First-principles data

crystal, symmetry, functional, remark, net magnetic moment [μB per atom], lab value
Zn3(PO4)2, C2/c, r2SCAN+rVV10, -, 0.00, -
Ca3PN, Pm-3m, r2SCAN meta-GGA, -, 0.00, -
tetragonal PtAg8, "I4/mmm, #139", r2SCAN meta-GGA, -, 0.00, -
orthorhombic Hf3ZnO, "Cmcm, #63", r2SCAN+rVV10, -, 0.00, -
orthorhombic HfNiSi, "Pnma, #62", r2SCAN meta-GGA, -, 0.00, -
cubic MgHg12, "Im-3, #204", DFT (PBEsol), -, 0.00, -
hexagonal NaZn4Sb3, "P6_3/mmc, #194", r2SCAN+rVV10, -, 0.00, -
rhombohedral SrCu4As2, "R-3m, #166", rev-vdW-DF2, -, 0.00, -
trigonal FeAl2Se4, "P-3m1, #164", r2SCAN+rVV10, the magnetic order is undecided, 0.00, -
rhombohedral MgPtO3, "R3c, #161", r2SCAN meta-GGA, -, 0.00, -
hexagonal perovskite Ba5Nb4O15, -, r2SCAN+rVV10, -, 0.00, -
orthorhombic Tb2Te3 (terbium(III) telluride), "Fddd, #70", HSE06 hybrid DFT, 4f moments left out, 0.00, -
rhombohedral Li2Th2Zn15, "R-3m, #166", r2SCAN meta-GGA, -, 0.00, -
Ag2HgSiSeS3, Cm, HSE06 hybrid DFT, -, 0.00, -
rhombohedral CdZnTeS, "R3m, #160", r2SCAN meta-GGA, -, 0.00, -
CrNb3S6, P6322, r2SCAN meta-GGA, -, 0.30, "saturation moment per atom 0.32 μB (hexagonal Nb3CoS6 type, single crystal, 2 K, SQUID magnetometry)"